First-principles data

- In₅P₃Sb₂ (#119): r2SCAN (remark: without LO-TO splitting) highest zone-center phonon 305 cm-1
- CdPt₂Ru (#123): r2SCAN resistivity from phonons at 300 K (in the basal plane) 15.46 μΩ cm, resistivity from phonons at 300 K (along c) 38.72 μΩ cm, electron-phonon coupling constant λ 0.389, electrons' mean free path at 300 K 6.419 nm
- fluorite CaF₂, -1.5% strain applied along the [111] axis: PBEsol lowest optical phonon at the zone centre (negative if imaginary) 250.9 cm⁻¹, mean lattice thermal conductivity at 300 K 9.752 W/(m K), lattice thermal conductivity across the c axis at 300 K 9.431 W/(m K), lattice thermal conductivity along the c axis at 300 K 10.40 W/(m K), mean lattice thermal conductivity at 300 K with a single isotope of each element 9.802 W/(m K) [lab value: unstrained CaF2 (Fm-3m): thermal conductivity 10 W/(m K) (295 K), thermal conductivity 10 W/(m K) (300 K); unstrained CaF2 (fluorite, Fm-3m): thermal conductivity 10 W/(m K) (273 K)]
- Cu₂BaP₂ (#139): PET-OMAD-S (machine-learned potential) elastic constant C44 46.53 GPa, Poisson's ratio (Hill average) 0.297, longitudinal speed of sound in a polycrystal 4.301 km/s, transverse speed of sound in a polycrystal 2.313 km/s, elastic Debye temperature 290.8 K